[PW91] B1 N1 in #216: calculated minimum direct band gap = 8.810 eV; vs measured: B1 N1 (hexagonal (h-B1 N1), P63/mmc): smallest direct gap = 6.4 eV (film, 300 K, photocurrent spectroscopy)
[rVV10] B3 AlAs: calculated minimum direct band gap = 1.537 eV; vs measured: smallest direct gap = 3.02 eV (zincblende, 300 K, earlier measurement quoted from literature)
[PBE0] InI in Cmcm, at 2 GPa: calculated minimum direct band gap = 1.725 eV
[DFT (r2SCAN)] GeSiO4 in I-4: calculated minimum direct band gap = 5.561 eV
[DFT-PBEsol] cubic LiI: calculated minimum direct band gap = 4.350 eV; vs measured: band gap = 6.1 eV (rock salt, mostly low-temperature values)
[HSE06@PBE] B1 Li1 O4 Si1 in #82: calculated minimum direct band gap = 8.992 eV
[GW (G0W0@PBE)] hawleyite (CdS), pressurized to 8 GPa: calculated minimum direct band gap = 2.204 eV; vs measured: CdS (sphalerite, F-43m) at ambient pressure: band gap = 2.4 eV
[DFT (r2SCAN)] Si3 Sn1 in #156, ε_biax = -2% in the (0001) plane (remark: doubtful: the gap is so narrow that the bands may be crossed or inverted): calculated minimum direct band gap = 0.620 eV
[HSE06@PBE] Ga1 In1 N2 in #156: calculated minimum direct band gap = 1.369 eV; vs measured: In0.5Ga0.5N (alloy, wurtzite, P63mc): band gap = 1.75 eV (film, 295 K, optical absorption)
[DFT (LDA)] vacancy-ordered double perovskite Rb2SnCl6 in Fm-3m, at 1 GPa: calculated minimum direct band gap = 2.192 eV; vs measured: Rb2SnCl6 (Fm-3m) at ambient pressure: optical gap = 4.42 eV (powder, diffuse reflectance)
[DFT-PBE] Li2 O1 in #225: calculated minimum direct band gap = 5.428 eV
[GW (G0W0@LDA)] Al3 As1 Sb2 in #156, -1.5% [0001] uniaxial strain: calculated minimum direct band gap = 0.773 eV